Simulation summary

crystal & symmetry & case & functional & remark & result & measured \\
\hline
Cd2 Hg1 Mg2 Te5 & Cm & +2% biaxial strain in the (001) plane & r²SCAN & - & electron effective mass m* 0.13 m_0 & - \\
Pt5SnSb & P4/mmm & - & optPBE-vdW & - & ΔE$_f$ -0.27 eV/atom & - \\
TiBi2FeO6 & R-3 & +3% biaxial strain in the (0001) plane & r²SCAN & - & net magnetization 0.40 Bohr magnetons per atom & - \\
Ge1 Mn2 Se4 & I$\bar{4}$2m & - & MACE-MPA-0 (machine-learned potential) & - & ΔE$_f$ -0.36 eV/atom & - \\
Au1 Cu1 Hf2 Sc4 & Pmmm & +4.5% shear strain between [010] and [001] & GGA-PBEsol & - & D(E) averaged from about 0.2 eV below to about 0.2 eV above E$_F$ 1.030 states/eV per atom; strain-induced change in total energy 7.926 meV/atom; shear stress 2.777 GPa & - \\
Fe2 Sn1 & P$\bar{3}$m1 & - & HSE & without LO-TO splitting & maximum zone-center phonon frequency (no LO-TO splitting) 227 cm⁻¹ & - \\
La1 Mg1 O4 Y1 & Aem2 & - & r²SCAN & - & ΔE$_f$ -3.52 eV/atom & - \\
MgBeZn2Te4 & P3m1 & - & HLE17 & - & electron effective mass m* 0.19 m_0 & - \\
BaP2O4H4 & Ccce & +1% uniaxial strain along [001], other dimensions held & BLYP+D3(BJ) & doubtful: it relaxed to a cell whose proportions differ from the given one's by over 8% & calculated band gap 4.52 eV & - \\
Al6 Ta1 Ti1 & Cmme & at 8 GPa & GGA-PBEsol & - & D(E) averaged from about 0.4 eV below to about 0.4 eV above E$_F$ 0.292 states/eV per atom & - \\
Ge1 Ta1 V1 & I4/mmm & on the lattice of HfTaGe & r²SCAN & - & D(E) averaged from about 0.2 eV below to about 0.2 eV above E$_F$ 0.836 states/eV per atom; spin polarization ratio near the Fermi energy 39.26 %; largest local magnetic moment (spin contribution) 2.176 μB & - \\
scandium bismuthide (ScBi) & Pm$\bar{3}$m & - & rMS-RPBEl & doubtful & ⟨v$_F$⟩ 3.174 10⁵ m/s & - \\
Ga4 Y1 & P2$_1$/m & - & r²SCAN & without LO-TO splitting & maximum zone-center phonon frequency (no LO-TO splitting) 285 cm⁻¹ & - \\
Au6 In2 Sb1 Sn1 & P$\bar{6}$m2 & - & PET-OMat-S (machine-learned potential) & - & ΔE$_f$ -0.05 eV/atom & - \\
Ag1 Al1 Cu4 & C2/m & - & PET-OMAD-S (machine-learned potential) & without LO-TO splitting & maximum zone-center phonon frequency (no LO-TO splitting) 289 cm⁻¹ & - \\
C$_5$H$_{14}$ClN$_3$ & P2$_1$/c & at 6 GPa & vdW-DF3-opt2 & - & cell volume per atom 6.8 Å^3/atom & C5H14ClN3 (P21/c) at ambient pressure: volume = 8.91 Å³/atom (120 K, diffraction) \\